VCdI<sub>4</sub> (C2/m, no. 12)
functional: PBEsol+DMFT
calculated electronic band gap: 1.92 eV

NbAl<sub>2</sub> (P6<sub>4</sub>22, no. 181), lattice fixed to that of WAl<sub>2</sub>
functional: mBEEF
average DOS within approximately ±0.2 eV of the Fermi level: 0.808 states/eV per atom

MgPd4Ag4 (I4/mmm), +3% biaxial strain in the (110) plane
functional: r2SCAN
average volume per atom: 16.3 A^3/atom

Y<sub>5</sub>O (R-3m, no. 166)
functional: r2SCAN
average DOS within approximately ±0.2 eV of the Fermi level: 0.892 states/eV per atom
arithmetic mean of the Voigt and Reuss shear moduli: 25.01 GPa
Hill Young's modulus E<sub>H</sub>: 64.80 GPa
second-order elastic constant C<sub>11</sub>: 107.0 GPa
second-order elastic constant C<sub>12</sub>: 33.53 GPa
second-order elastic constant C<sub>13</sub>: 19.94 GPa

Y<sub>2</sub>CoIr<sub>2</sub>Rh (C2/m, no. 12)
functional: PBEsol
average DOS within approximately ±0.2 eV of the Fermi level: 0.843 states/eV per atom

CdCu<sub>3</sub>O<sub>4</sub> (R-3m, no. 166)
functional: r2SCAN
average DOS within approximately ±0.2 eV of the Fermi level: 0.689 states/eV per atom

ordered Sc<sub>0.25</sub>Ga<sub>0.25</sub>Al<sub>0.5</sub>N (Cmmm, no. 65), at p = 6 GPa
functional: WC
calculated electronic band gap: 2.07 eV

VCrB<sub>2</sub> (Amm2, no. 38), under biaxial strain of +1.5% in the (001) plane
functional: r2SCAN
average volume per atom: 8.8 A^3/atom

NaTaO2 (P63/mmc)
functional: SevenNet-0+D3(BJ) (machine-learned potential)
average volume per atom: 10.8 A^3/atom

Ca<sub>2</sub>Rh<sub>3</sub>P (R-3m, no. 166)
functional: HSE06
remark: doubtful: it includes the strain energy of another functional's geometry
formation energy from the elements: -0.86 eV per atom

Ba2UPbO6 (Fm-3m)
functional: DSH
calculated electronic band gap: 3.27 eV

MnCo<sub>2</sub>Ga<sub>3</sub> (P4/mmm, no. 123)
functional: PET-OMat-S (machine-learned potential)
bulk modulus B: 143 GPa

ZrPtSe<sub>3</sub>Te (Cm, no. 8), at p = 0.5 GPa
functional: HSE06+D3(BJ)
calculated electronic band gap: 0.00 eV

TiRuNi<sub>3</sub>In<sub>3</sub> (Amm2, no. 38)
functional: MACE-MPA-0 (machine-learned potential)
arithmetic mean of the Voigt and Reuss shear moduli: 39.81 GPa
Hill Young's modulus E<sub>H</sub>: 108.2 GPa
Voigt-Reuss-Hill Poisson ratio ν<sub>VRH</sub>: 0.360
longitudinal sound speed in the polycrystalline material: 4.498 km s⁻¹
polycrystalline shear wave velocity: 2.106 km s⁻¹
Debye temperature (elastic): 283.2 K

TaW<sub>2</sub>Mo<sub>13</sub> (P4/mmm, no. 123)
functional: OFR2
remark: doubtful
average DOS within approximately ±0.4 eV of the Fermi level: 0.580 states/eV per atom

La<sub>2</sub>YBiO<sub>4</sub>Te<sub>2</sub> (Amm2, no. 38), -3% [010] uniaxial strain
functional: OFR2
calculated electronic band gap: 1.24 eV

Sr<sub>2</sub>TaNO<sub>3</sub> (Immm, no. 71), at p = 8 GPa
functional: HSE06
calculated electronic band gap: 1.70 eV

RhSn<sub>2</sub> (I4/mcm, no. 140)
functional: optB86b-vdW
average DOS within approximately ±0.2 eV of the Fermi level: 0.404 states/eV per atom

ZnFe<sub>2</sub>O<sub>4</sub> (zinc ferrite) (Imma, no. 74)
functional: HSE06
bulk modulus B: 194 GPa
measured: ZnFe2O4 (normal spinel, Fd-3m): bulk modulus 166 GPa (powder)

Pt<sub>2</sub>Ni (P-3m1, no. 164)
functional: r2SCAN
magnetic moment: 0.58 μB/atom

Fe<sub>2</sub>Ru<sub>9</sub>Ag (P4/mmm, no. 123)
functional: r2SCAN
remark: doubtful
average DOS within approximately ±0.4 eV of the Fermi level: 0.989 states/eV per atom
spin polarization near E<sub>F</sub>: -6.70 %
largest atomic spin magnetic moment: 2.737 μB

BaCuMnTe<sub>3</sub> (P2<sub>1</sub>/m, no. 11)
functional: HSE06
magnetic moment: 0.67 μB/atom

Cd<sub>2</sub>Be<sub>3</sub>S<sub>3</sub>Se<sub>2</sub> (Imm2, no. 44)
functional: r2SCAN
formation energy from the elements: -0.89 eV per atom

copper aluminate spinel, at p = 6 GPa
functional: r2SCAN
length of lattice vector a: 7.999 Å
density ρ: 4.712 g/cm^3
mean distance to the closest neighbouring atom: 1.898 Å
distance from oxygen to the closest atom in its first coordination shell: 1.893 Å
distance from O to its farthest first-shell neighbor: 1.929 Å
volumetric change: -2.677 %
measured: CuAl2O4 (H1_1 (spinel type), Fd-3m) at ambient pressure: a = 8.09 Å (diffraction); CuAl2O4 (spinel, Fd-3m) at ambient pressure: density 4.6 g/cm³ (X-ray density)